Simulation summary

pyrochlore Re<sub>2</sub>Cd<sub>2</sub>O<sub>7</sub> was studied in r2SCAN+rVV10, where its formation energy equals -1.59 eV/atom.

cubic Laves phase Ir<sub>2</sub>La was studied in rVV10, where its formation energy equals -0.73 eV/atom.

Within G0W0 and the Bethe-Salpeter equation, for the lowest exciton, which may be dark or indirect, orthorhombic NaInTe<sub>2</sub>O<sub>6</sub> [Pbca, orthorhombic] (at the r²SCAN equilibrium geometry) is found to have a calculated optical gap of 4.50 eV.

L12 Rh<sub>3</sub>Ta was studied in OFR2, where its lattice parameter a equals 3.850 Å. Experiment gives Rh3Ta (Pm-3m) a = 3.86 Å (diffraction).

Within AM05, perovskite potassium cobalt fluoride (remark: the same as without the splitting, since it is a metal in AM05) is found to have a highest Γ phonon frequency (with NAC) of 409 cm-1.

Within BLYP, rock-salt nickel(II) oxide is found to have a highest Γ phonon frequency (with NAC) of 403 cm-1 and a long-wavelength LO phonon frequency ω<sub>LO</sub> of 403 cm-1. As measured, it has a zone-centre LO phonon of 580 cm⁻¹ (298 K, green NiO, infrared).

Within r2SCAN+D3, rock-salt chromium nitride [Fm-3m, cubic] is found to have a formation energy of -0.91 eV/atom. When CrN (Fm-3m) is measured, the formation enthalpy is -28.2 kcal/mol (rock salt (B1), 298 K).

Within HSE06, zircon terbium vanadate is found to have a volume of 13.4 Å³/atom. Experiment gives it a volume of 13.44 Å³/atom (diffraction).

Within HSE06+D3, orthorhombic yttrium tritelluride [Cmcm, orthorhombic] is found to have a lattice parameter a of 4.242 Å, a unit cell dimension b of 24.757 Å and a c-axis lattice parameter of 4.236 Å.

Cr2GeC MAX phase [P63/mmc] was studied in revPBE, where its formation energy equals -0.06 eV/atom.

Within OFR2, D022 VNi3 [I4/mmm] is found to have a lattice parameter a of 3.484 Å and a c-axis lattice parameter of 7.108 Å. Experimentally, it has a = 3.55 Å (TiAl3 type (DO22)).

L12 Pt<sub>3</sub>Tm was studied in PBE0, where its lattice parameter a equals 4.050 Å. In experiments on it, a = 4.042 Å (ordered Cu3Au type).

Within revPBE+D3, rhombohedral thallium arsenic selenide [R3m, rhombohedral] is found to have a formation energy of -0.29 eV/atom.

Zn3P2S8 [P-4n2] was studied in r2SCAN+rVV10, where its volume equals 21.0 Å³/atom. In experiments on it, the volume is 21.31 Å³/atom (diffraction).

scheelite strontium tungstate (at the r²SCAN equilibrium geometry) was studied in HSE06, where its calculated minimum direct band gap equals 6.07 eV.

Within PBE, face-centered cubic iridium is found to have a longitudinal sound speed c<sub>l</sub> of 5.41 km/s, a shear sound velocity of 3.17 km/s and a Debye temp. of 428 K. When it is measured, the longitudinal speed of sound is 5.38 km/s (298 K), the transverse speed of sound is 3.145 km/s (298 K, quasi-isotropic) and the Debye temperature is 425 K (A1).